Computed values

Formula & Space group & System & experiment & Functional & Remark & Result \\
\hline
Zr3CN & R3c & +3.6% biaxial strain in the (0001) plane & - & GGA-PBE & - & mean density of states in a window of roughly ±0.2 eV centred on E$_{F}$ 0.817 states/eV per atom; elastic strain energy 43.56 meV per atom; avg. in-plane stress (+ = tension) 12.22 GPa \\
cubic strontium titanate & - & (111) in-plane biaxial strain of -1.5% & SrTiO3 (Pm-3m): electron mass = 1.5 mₑ (a cyclotron mass, at a low temperature, by quantum oscillations, on electron-doped single crystals) & GLLB-SC & - & electron effective mass 0.72 m_e \\
CuAu-ordered GaAlAs2 & P-4m2 & - & - & GGA-PBEsol & - & calculated density 4.483 g/cm³; avg. NN distance r$_{NN}$ 2.457 angstrom; lattice constant a 4.015 angstrom; unit cell dimension c 5.666 angstrom; As-site bond length averaged over the 4 nearest neighbours 2.457 angstrom \\
Zr5SiN8 & I-4 & - & - & mBJ & doubtful & hole conductivity effective mass (directional harmonic mean) 1.797 m_e \\